DFT results

Task: estimate the r2SCAN+D3(BJ) result for a sheet of SbGaSe2Te [C2/m] (2 layers).
Answer: electron affinity 4.70 eV

Task: estimate the HSE06@PBE result for the zinc telluride(110) surface (8.7 Å slab).
Answer: electron affinity 3.07 eV
In experiments on ZnTe (F-43m), the electron affinity is 3.53 eV.

Task: estimate the HSE06@PBE result for the sodium chloride(110) surface (8.0 Å slab).
Answer: electron affinity 1.80 eV
In the lab, NaCl (rock salt, Fm-3m) shows an electron affinity of 0.5 eV (single crystal, from lowering of Na work function at Na colloids in NaCl, photoconductivity versus photoemission threshold).

Task: estimate the r2SCAN+D3(BJ) result for a nanosheet of Bi₂TeSSe (remark: doubtful).
Answer: electron affinity 4.92 eV

Q: What does HSE06 give for a sheet of MoWS4 [C2/m] (3 layers)?
A: The electron affinity is 4.07 eV.

Task: estimate the LDA result for a nanosheet of tungsten disulfide [P6₃/mmc] (2 ML).
Answer: electron affinity 4.16 eV
Measurements on WS2 (R3m) find an electron affinity of 3.62 eV (film, 1 layer, inverse photoemission with UPS).

Task: estimate the HSE06@PBE result for a nanosheet of boron arsenide [P3m1] (1L nanosheet).
Answer: electron affinity 3.93 eV

Q: What does LDA give for a nanosheet of 1T-tin diselenide (2 ML)?
A: The electron affinity is 5.63 eV.
When SnSe2 (P-3m1) is measured, the electron affinity is 5.18 eV (n-type).

Q: What does revPBE+D3 give for a nanosheet of Ga₃AlTe₂SeS (remark: doubtful)?
A: The electron affinity is 3.65 eV.

Q: What does PBE0@PBE give for the GaLiNa₂As₂(110) surface [Cmce] (13.9 Å slab)?
A: The electron affinity is 2.89 eV.

Q: What does LDA give for a thin film exposing the (110) face of indium arsenide (~11 Å thick, outermost As replaced by Sb)?
A: The electron affinity is 4.37 eV.

Q: What does r2SCAN+D3(BJ) give for a nanosheet of Ga₃Te₂Se [Cm] (2 ML) (remark: doubtful)?
A: The electron affinity is 3.81 eV.

Task: estimate the PBE0@PBE result for the Al₃GaAs₃Sb(010) surface [Cm] (8.1 Å slab).
Answer: electron affinity 3.62 eV

Task: estimate the PBEsol+U+D3 result for the Cu₃AgO₂(0001) surface [R3̄m] (12.3 Å slab).
Answer: electron affinity 4.60 eV

Task: estimate the PBEsol result for the CuPt-type Ga₂AsSb(112̄0) surface (4.2 Å slab).
Answer: electron affinity 3.84 eV

Q: What does WC give for the rutile titanium dioxide(100) surface [P4₂/mnm] (11.6 Å slab)?
A: The electron affinity is 5.73 eV.
When TiO2 (rutile, P42/mnm) is measured, the electron affinity is 3.9 eV (approximate).

Task: estimate the PBE+D2 result for a sheet of alpha-MoO3 [Pnma] (2 layers).
Answer: electron affinity 6.77 eV
When MoO3 (Pnma) is measured, the electron affinity is 6.4 eV.

Q: What does HSE06@PBE give for the calcium nitride chloride(112̄0) surface [P3̄m1] (5.4 Å slab)?
A: The electron affinity is 1.99 eV.

Task: estimate the PBEsol result for the ilmenite cadmium titanate(101̄1) surface [R3̄] (8.7 Å slab).
Answer: electron affinity 3.58 eV

Q: What does LDA give for a sheet of SiSSe (remark: doubtful)?
A: The electron affinity is 5.52 eV.

Task: estimate the LDA result for the SnSi₂Ge₃(010) surface [Imm2] (slab thickness 12.0 Å, H-passivated).
Answer: electron affinity 3.76 eV

Q: What does HSE06 give for the magnesium germanium phosphide(010) surface [Pna2₁] (8.2 Å slab)?
A: The electron affinity is 3.82 eV.

Q: What does HSE06@PBE give for a nanosheet of skippenite (Bi₂Se₂Te) [R3̄m] (2 ML)?
A: The electron affinity is 4.59 eV.

Q: What does HSE06@PBE give for the 4H-silicon carbide(101̄0) surface [P6₃mc] (slab thickness 5.3 Å, H-passivated)?
A: The electron affinity is 1.52 eV.